DFT results

- Ge2SiC in R-3m, at 2 GPa: rev-vdW-DF2 density of states within about 0.2 eV of the Fermi level 0.241 states/eV per atom
- Ti5Nb4Al in P4/mmm: hybrid DFT (HSE06) (remark: doubtful: it relaxed to a cell whose proportions differ from the given one's by over 8%) theoretical band gap 0.00 eV
- CdIn₄P₄S in R3m, (0001) in-plane biaxial strain of -1%: DFT (r2SCAN) electron effective mass 0.09 m_e
- CaFeF₅ in Immm: hybrid DFT (HSE06) magnetic moment 0.00 μB/atom
- C₄H₁₂I₄N₂ in P1̄: DFT (LDA) theoretical band gap 1.81 eV
- γ-Ti₃O₅: MS2 (remark: doubtful: it includes the strain energy of another functional's geometry) formation energy -3.12 eV/atom [experiment: Ti3O5 (C2/m): formation enthalpy = -2459.4 kJ/mol, or -3.1862 eV/atom (298 K)]
- In₆TeSe₂S₃ in P3m1: rev-vdW-DF2 volume 29.2 Å³/atom
- ordered InP₀.₈Sb₀.₂ in I4̄m2: DFT (PBEsol) volume 27.1 Å³/atom
- Ni3Sb4 in C2/m, at 2.5 GPa: PBEsol+DMFT largest lasting moment of a d shell in the paramagnet 0.051 μB, largest instantaneous moment of a d shell 0.960 μB, mass enhancement of the quasiparticles 1.172
- ScTi₅N₆ in C2/m, at 4 GPa: WC density of states within about 0.4 eV of the Fermi level 0.378 states/eV per atom
- NbTe₄ in P4/mcc, (100) in-plane biaxial strain of +1.5%: MACE-MPA-0 (machine-learned potential) energy relative to the unstrained cell 3.457 meV/atom, mean in-plane stress, positive in tension 1.221 GPa
- InB₂NSb₂ in P3m1: PET-MAD-S 1.6 (machine-learned potential) shear modulus (Hill average) 53.32 GPa, Young's modulus (Hill average) 134.6 GPa, elastic constant C11 191.8 GPa, elastic constant C12 52.33 GPa, elastic constant C13 36.05 GPa, elastic constant C33 217.2 GPa
- Ba₂VInAl₂S₈ in P4̄2m: DFT (PBEsol) magnetic moment 0.14 μB/atom
- ZrTe in P63mc: DFT (r2SCAN) volume 28.8 Å³/atom [experiment: ZrTe (P-6m2): volume = 23.68 Å³/atom (diffraction)]
- C6H8As2 in P21/c: r2SCAN+D3(BJ) shortest distance from H to its first shell of neighbours 1.090 Å, longest distance from H to its first shell of neighbours 1.094 Å
- IrNiSi in P4/nmm: WC density of states within about 0.2 eV of the Fermi level 0.788 states/eV per atom
- PtZn₈ in I4/mmm, (001) in-plane biaxial strain of +1%: DFT (PBEsol) density of states within about 0.2 eV of the Fermi level 0.257 states/eV per atom, mean in-plane stress, positive in tension 0.884 GPa
- La6GeSb2 in Amm2: mBEEF (remark: doubtful: it includes the strain energy of another functional's geometry) formation energy -0.86 eV/atom
- MgZnSSe in R3m: DFT (PBEsol) formation energy -1.00 eV/atom
- PbIn₂SnO₆ in R3̄, at 3 GPa: r2SCANh theoretical band gap 3.02 eV
- LiHF2 in R-3m: DFT (r2SCAN) formation energy -2.49 eV/atom [experiment: formation enthalpy = -942.5 kJ/mol (298.15 K, National Bureau of Standards evaluation of thermochemical data)]
- Zr4PSe5 in C2/m: r2SCAN+D3(BJ)-ATM+SOC (remark: doubtful: it includes the strain energy of another functional's geometry) formation energy -1.60 eV/atom
- IrCuAl₂ in Cmme, at 6 GPa: DFT (r2SCAN) density of states within about 0.2 eV of the Fermi level 0.072 states/eV per atom
- CaMgPH in R3̄m, (0001) in-plane biaxial strain of +1%: hybrid DFT (HSE06) theoretical band gap 2.06 eV
- B3AlN3As in Pmm2: PET-OMat-S (machine-learned potential) lowest optical phonon at the zone centre (negative if imaginary) 78.66 cm⁻¹
- CaV₄O₁₀ in Pmm2, FM spin arrangement: DFT (r2SCAN) density of states within about 0.4 eV of the Fermi level 0.194 states/eV per atom, spin polarisation near the Fermi level 98.23 %, largest spin moment on one atom 0.796 μB
- C6H8Cl2N2Pt in P2/c: rMS-RPBEl electron effective mass 1.68 m_e
- Pd₂CrTe₄ in C2/m, moments aligned ↑↑↓↓: DFT (PBEsol) mean distance to the nearest neighbour 2.677 Å
- cubic Na3SbSe4 in I-43m, at 1.5 GPa: DFT (PBEsol) volume 23.9 Å³/atom [experiment: Na3SbSe4 (I-43m) at ambient pressure: volume = 26.38 Å³/atom (diffraction)]
- C₁₀H₁₅N₃O₈ in P1: r2SCAN+D4 theoretical band gap 4.75 eV
- LuTaN2O in P4mm, at 10 GPa: HLE17 theoretical band gap 1.30 eV
- CaAuAg₃ in I4mm, lattice parameters set to CaAuCd₃ values: HSE12+SOC theoretical band gap 0.00 eV